Simulation summary

cubic perovskite LiBaF₃ | PBE0@PBE | calculated minimum direct band gap 9.684 eV; vs experiment: band gap = 9.8 eV
A15 Cr₃Si | DFT (LDA) | density of states N(E) averaged over approximately E_F ± 0.2 eV 0.714 states/eV per atom
monoclinic FeNi₂B₃ (C2/m), sheared by +1.5% between the [100] and [010] axes | DFT-PBE | density of states N(E) averaged over approximately E_F ± 0.4 eV 0.450 states/eV per atom | spin polarization around the Fermi energy -16.90 % | max. atomic spin moment m_s 0.745 μB | strain energy per atom 0.845 meV per atom | τ_shear 2.248 GPa
Ga3SbN4 (P-43m), on the lattice of Ga3AlN4 | r2SCAN+D3(BJ) | density of states N(E) averaged over approximately E_F ± 0.2 eV 0.336 states/eV per atom
cubic RbWO₃ (Pm3̄m) | DFT-PBEsol | density of states N(E) averaged over approximately E_F ± 0.2 eV 0.205 states/eV per atom
orthorhombic BVO₄ (Cmmm) | DFT-PBEsol | formation energy per atom -1.86 eV/atom
tetragonal AgNaO (P4/mmm), at a pressure of 2.5 GPa | DFT-PBE | cell volume per atom 15.5 A^3/atom; vs experiment: AgNaO (I-4m2) at ambient pressure: volume = 17.37 Å³/atom (diffraction)
cubic CsLiTa₂O₆ (Fm3̄m) | DFT-PBE (remark: doubtful: it includes the strain energy of another functional's geometry) | formation energy per atom -2.49 eV/atom
InGa4P5 (Imm2), +1.5% uniaxial strain along [100] | SevenNet-0 (machine-learned potential) | strain energy per atom 1.186 meV per atom | uniaxial stress σ (positive in tension) 1.171 GPa
orthorhombic PdCo₁₁ (Pmm2), at a pressure of 10 GPa | DFT-PBEsol | cell volume per atom 10.3 A^3/atom
tetragonal Sc₂GaN₃ (I4/mmm) | DFT-r2SCAN | bulk modulus 210 GPa
SrMgF4 (Cmc21), +1% biaxial strain in the (001) plane | DFT-PBE | cell volume per atom 14.0 A^3/atom; vs experiment: unstrained SrMgF4 (P21): volume = 13.31 Å³/atom (298 K, diffraction)
fcc Fe | LAK (remark: not the ground state; doubtful) | elastic tensor component C11 118.5 GPa | elastic tensor component C12 173.2 GPa | elastic tensor component C44 119.6 GPa; vs experiment: C11 = 154 GPa (fcc, 1428 K), C12 = 122 GPa (γ (fcc), single crystal, 1428 K, adiabatic, approximate), C44 = 77 GPa (fcc, 1428 K)
tetragonal NaMgSb (P4/nmm), -3.6% biaxial strain in (001), no Poisson relaxation | DFT-PBE (remark: doubtful) | ε_s 15.3
cubic perovskite BaTiO₃, sheared by +5.4% between the [001] and [110] axes | DFT-PBE | CBM effective mass 0.59 m_e; vs experiment: unstrained BaTiO3 (P4mm): electron mass = 6.5 m_e
monoclinic In₂GaAlO₆ (Cm), +3% biaxial strain in (001), no Poisson relaxation | DFT-PBE | CBM effective mass 0.20 m_e